First-principles data

Within PET-OMat-S (machine-learned potential), hexagonal Pd₅AuGe₃ (P6₃/mcm, #193) (at 2.5 GPa) is found to have an average volume per atom of 15.5 Å³/atom.
Within GGA-PBEsol, CoNiP (P4/nmm) (+1.5% biaxial strain in the (100) plane) is found to have an average volume per atom of 10.7 Å³/atom.
tetragonal Fe₂CrCSn (P4/mmm, #123) (biaxial ε_∥ = -1%, (001) plane) was studied in r²SCAN (remark: doubtful), where its average volume per atom equals 12.2 Å³/atom.
wurtzite MnTe (P63mc) (+1% biaxial strain in the (10-10) plane) was studied in SevenNet-0 (machine-learned potential) (remark: not the ground state), where its average volume per atom equals 32.7 Å³/atom. Experimentally, unstrained MnTe (P63/mmc) has a volume of 25.70 Å³/atom (300 K, diffraction).
Within r²SCAN, orthorhombic Hf₂ZrNi₄Ge₂Si₂ (Immm, #71) is found to have an average volume per atom of 14.3 Å³/atom.
Within BEEF-vdW, cubic Zr₃InN (Pm3̄m, #221) is found to have an average volume per atom of 18.6 Å³/atom.
rhombohedral Sn₂Zn₅Se₂Te₅ (R3m, #160) was studied in PET-OMat-S (machine-learned potential), where its average volume per atom equals 31.8 Å³/atom.
hexagonal TiMoCo₆ (P6̄m2, #187) was studied in PET-OMat-S (machine-learned potential), where its average volume per atom equals 11.5 Å³/atom.
Within HSE, monoclinic Gd₂HgPtAl₈Ge₄ (C2/m, #12) is found to have an average volume per atom of 20.1 Å³/atom.
Within optPBE-vdW, rhombohedral Bi₂S₂Te (R3m, #160) is found to have an average volume per atom of 30.1 Å³/atom.
monoclinic Mo₂WAl₃O₁₂ (C2/m, #12) was studied in r²SCAN, where its average volume per atom equals 10.0 Å³/atom.
tetragonal In₅P₂As₃ (I4̄m2, #119) was studied in PET-OMat-S (machine-learned potential), where its average volume per atom equals 28.3 Å³/atom.
Within PET-OMAD-S (machine-learned potential), monoclinic TiSb₃P (Pm, #6) is found to have an average volume per atom of 23.2 Å³/atom.
LaFe (Cmcm) was studied in MACE-MPA-0 (machine-learned potential), where its average volume per atom equals 24.1 Å³/atom.
Within r²SCAN, orthorhombic TiCoRhSi (Cmmm, #65) (biaxial ε_∥ = -1%, (001) plane) is found to have an average volume per atom of 12.4 Å³/atom.
Within PET-OMAD-S (machine-learned potential), Cd4HgZnS6 (P3m1) is found to have an average volume per atom of 23.9 Å³/atom.
tetragonal TaIr₃Al₂ (P4/mmm, #123) was studied in GGA-PBEsol, where its average volume per atom equals 14.1 Å³/atom.
tetragonal IrNiSi (P4/nmm, #129) was studied in rMS-RPBEl, where its average volume per atom equals 12.2 Å³/atom.
Within SevenNet-0 (machine-learned potential), trigonal SrCd₂As₂ (P3̄m1, #164) is found to have an average volume per atom of 26.7 Å³/atom.
Within r²SCAN, tetragonal ZrNbFe₂Ir₂Ga₂ (P4̄m2, #115) is found to have an average volume per atom of 14.6 Å³/atom.
Within MACE-MPA-0 (machine-learned potential), monoclinic Eu₂CN₂Cl₂ (C2/m, #12) is found to have an average volume per atom of 20.7 Å³/atom. As measured, Eu2CN2Cl2 (C2/m) has a volume of 20.79 Å³/atom (diffraction).
BaSrGeS4 (P21/m) (-0.8% uniaxial strain along [100]) was studied in GGA-PBEsol, where its average volume per atom equals 25.7 Å³/atom.
Within r²SCAN+SOC, hexagonal Y₃PdIn₅ (P6̄2m, #189) ([11̄00] axis strained uniaxially by +0.75%) is found to have an average volume per atom of 24.1 Å³/atom.
Within GGA-PBEsol, orthorhombic Cd₃BeS₂Te₂ (Pmm2, #25) is found to have an average volume per atom of 26.1 Å³/atom.